Computed values

Crystal	Space group	experimental value	Method	Remark	Result
Co₂CuZr₃	P4/mmm, No. 123	-	r2SCAN meta-GGA	-	density of states within about 0.2 eV of the Fermi energy 0.937 states/eV per atom
K2PtBr6	P4/mnc	K2PtBr6 (cubic, Fm-3m): highest zone-centre phonon 251 cm⁻¹ (powder, infrared and INS)	DFT (PBEsol)	without LO-TO splitting	maximum zone-center phonon frequency (no LO-TO splitting) 235 1/cm